* X1-lutetium orthosilicate: r²SCAN+rVV10 shear modulus G 54 GPa, E 142 GPa; vs experimental value: Lu2SiO5 (C2/c): shear modulus 71 GPa (polycrystal, 295 K, impulse excitation), Young's modulus 176 GPa (polycrystal, 295 K, impulse excitation)
* tetragonal Cs3Ga2AlTe6 [I4/mcm]: r²SCAN+rVV10 magnetic moment 0.00 μB per atom